Calculated properties

| formula | symmetry | system | measured | theory | remark | result |
|---|---|---|---|---|---|---|
| monoclinic CdSn2GeO4 | Cm | at 4.5 GPa | - | rev-vdW-DF2 | - | orientationally averaged effective hole mass (harmonic average) 1.419 m_e |
| PbZnSSe | R3m | - | - | MACE-MPA-0 (machine-learned potential) | - | volume 29 Å^3/atom |
| Nb2S3Se | P-3m1 | - | - | PBE+D3(BJ) | - | D_calc 5.173 g/cm³; mean NN distance 2.485 Å; lattice constant a 3.335 Å; unit-cell parameter c 24.06 Å |
| orthorhombic Cs2AuInCl6 | Pmn21 | on the lattice of Cs2AuInBr6 | - | HSE06@PBE | - | computed band gap 2.2 eV |
| monoclinic Ge4SSeTe2 | Pm | +3.38% shear strain between [100] and [010] | - | DFT (PBE) | doubtful: the gap is so narrow that the bands may be inverted | electron effective mass 0.31 m_e |
| Ni3Zn3Sn2 | Pmm2 | -1% uniaxial strain along [001] | - | DFT (PBE) | - | lattice constant a 4.354 Å; b lattice parameter 5.721 Å; unit-cell parameter c 4.850 Å; D_calc 8.379 g/cm³; mean NN distance 2.567 Å; shortest bond length from Ni to its first coordination sphere 2.488 Å |
| rhombohedral ordered W0.5Mo0.5S2 | R3m | +1.2% biaxial strain in the (0001) plane | - | GFN1-xTB (tight binding) | - | volume 17 Å^3/atom |
| monoclinic GePb5C5Sn | Cm | - | - | DFT (PBE) | - | computed band gap 0.0 eV |
| orthorhombic RbV2O5 | Pmmn | - | - | SevenNet-l3i5 (machine-learned potential) | - | volume 17 Å^3/atom |
| monoclinic Na2CoHfO4 | C2/m | - | - | DFT (PBE) | - | D_calc 6.158 g/cm³; mean NN distance 2.179 Å; lattice constant a 11.07 Å; b lattice parameter 3.148 Å; unit-cell parameter c 5.443 Å; β (conventional cell) 98.78 ° |
| trigonal Hf2ZrS5Se | P3m1 | +0.75% biaxial strain in the (0001) plane | - | r²SCAN+D3(BJ) | - | lattice constant a 3.684 Å; unit-cell parameter c 17.67 Å; D_calc 5.494 g/cm³; mean NN distance 2.564 Å; shortest bond length from S to its first coordination sphere 2.536 Å; longest S bond length in the first coordination shell 2.566 Å |
| trigonal In2BAs3 | P3m1 | - | - | PBEsol+D3(BJ)+SOC | - | DOS near EF (about ±0.2 eV) 0.066 states/eV per atom |
| tetragonal Ba2SnTiO6 | P4/mmm | - | - | PBE0 | - | computed direct band gap 4.193 eV |
| tetragonal CrZrCN | P4/mmm | - | - | DFT-LDA | not the ground state | magnetization M 0.6 μ_B/atom |
| monoclinic Zn2GeSiN4 | P21 | - | - | DFT (PBEsol) | - | volume 11 Å^3/atom |
| trigonal PtCo2Ni | P3m1 | - | - | PW91 | - | computed band gap 0.0 eV |
| PbNi2O3 | Cmmm | - | - | DFT (PBEsol) | - | computed band gap 0.0 eV |
| tetragonal TaSiAs | P4/nmm | - | - | DFT (PBE) | - | ΔHf -0.5 eV atom⁻¹ |
| MgGeSe2 | - | sheet | - | DFT-LDA | doubtful | CBM depth below vacuum 5.8 eV |
| tetragonal ordered Hf0.2Zr0.8O2 | I4/m | - | - | HSE06 hybrid DFT | - | computed direct band gap 5.272 eV |
| monoclinic Fe3Pt6Ni2Ag | C2/m | +1.2% biaxial strain in the (010) plane | - | SevenNet-0 (machine-learned potential) | - | E_strain 3.596 meV/atom; avg. in-plane stress (+ = tension) 3.408 GPa |
| orthorhombic ordered W0.25Mo0.75Te2 | Imm2 | - | - | DFT (PBE) | doubtful | electron effective mass 0.48 m_e |
| trigonal Pb3S2Se | P-3m1 | - | - | HSE06 hybrid DFT | - | computed band gap 0.7 eV |
| rock-salt CdS | Fm-3m | +1.5% biaxial strain in the (001) plane | CdS (F-43m): highest zone-centre phonon = 246 cm⁻¹ (film, 4.1 nm, 100 K, in situ resonant Raman) | MACE-MPA-0 (machine-learned potential) | without LO-TO splitting | highest Γ-point phonon frequency 152 cm⁻¹ |
| trigonal Na8Ag6Fe2O9 | P-3 | - | - | r2SCAN meta-GGA | - | magnetization M 0.0 μ_B/atom |
| Rb2Fe2O3 | Pnma | - | - | r2SCAN meta-GGA | - | maximum local spin moment 3.460 Bohr magnetons |
| rhombohedral LaNi3 | R-3m | +1% biaxial strain in the (0001) plane | unstrained LaNi3 (R-3m): volume = 15.56 Å³/atom (diffraction) | CHGNet 0.3.0 (machine-learned potential) | - | volume 15 Å^3/atom |
| Fe3NiB4 | Pmn21 | - | - | SevenNet-0 (machine-learned potential) | without LO-TO splitting | highest Γ-point phonon frequency 748 cm⁻¹ |
| trigonal MgCoO2 | P3m1 | - | - | PET-OMat-S (machine-learned potential) | not the ground state | C44 37.04 GPa |
| trigonal LaNdO3 | P3m1 | - | - | SevenNet-0+D3(BJ) (machine-learned potential) | - | lowest q = 0 optical phonon frequency ν_opt (minus sign if imaginary) 95.21 cm⁻¹ |
| orthorhombic B3NP2 | Imm2 | +3% biaxial strain in the (100) plane | - | GLLB-SC | - | orientationally averaged effective hole mass (harmonic average) 0.306 m_e |
| tetragonal ordered Sn0.2Si0.8C | I-4m2 | at 10 GPa | - | GFN1-xTB (tight binding) | - | computed band gap 1.8 eV |